compound  symmetry  case  method  result  lab value
Pb2BiTaO6  R-3  uniaxial [11-20] strain of +2%  DFT-PBE  lattice parameter c 14.15 Å; crystal density 9.568 g/cm^3; average nearest-neighbor distance 2.157 Å; smallest first-neighbour distance of oxygen 2.009 Å; first-shell O bond distance (max.) 2.024 Å; average lateral strain -0.676 %  -
ordered In0.75Ga0.25Se  I422  (110) plane strained biaxially by +1.2%  DFT-PBE  strain-induced change in total energy 1.343 meV atom⁻¹; average in-plane stress (tensile positive) 0.625 GPa  -
Ga3Te4  Fd-3m  -  DFT-PBEsol  ν_VRH 0.399  -
CsNaTe  P4/nmm  lattice fixed to that of CsNaSe  DFT-PBE  average nearest-neighbor distance 3.242 Å; ⟨d_NN⟩ (Te site, 4-fold coordination) 3.034 Å  -
indium(III) arsenide  -  -  DFT-PBEsol  V/N 28.3 Å^3/atom  volume = 27.79 Å³/atom (diffraction)
ordered Sc0.5Al0.5N  R3m  (10-10) biaxial strain, ε_∥ = +1.5%, ε_⊥ = 0  DFT-PBEsol  average nearest-neighbor distance 1.965 Å; smallest first-neighbour distance of nitrogen 1.919 Å; first-shell N bond distance (max.) 2.152 Å  -
PdNiSi4  R-3m  -  DFT-PBE  V/N 15.1 Å^3/atom  -
Y2ScInN4  R3m  -  DFT-PBEsol  electron effective mass 0.36 m₀  -
MnFeNi6  Cmmm  -  MACE-MPA-0 (machine-learned potential)  lowest ω_opt(Γ) (< 0 if imaginary) 142.1 cm⁻¹  -
RuNiSi2  P21  -2% uniaxial strain along [010]  DFT-r2SCAN  lattice parameter a 4.594 Å; b 4.520 Å; lattice parameter c 4.602 Å; crystal density 7.504 g/cm^3; average nearest-neighbor distance 2.368 Å; smallest first-neighbour distance of nickel 2.356 Å  -
ordered AlSb0.5As0.5  P-4m2  -  PET-OMat-S (machine-learned potential)  shear modulus (VRH average) 32.65 GPa; Young's modulus E in the Hill approximation 82.19 GPa; elastic constant C11 105.6 GPa; elastic constant C12 23.36 GPa; elastic constant C13 42.21 GPa; elastic constant C33 84.26 GPa  -
Ga2AlB3P6  Amm2  -  DFT (LDA)  electron effective mass 0.21 m₀  -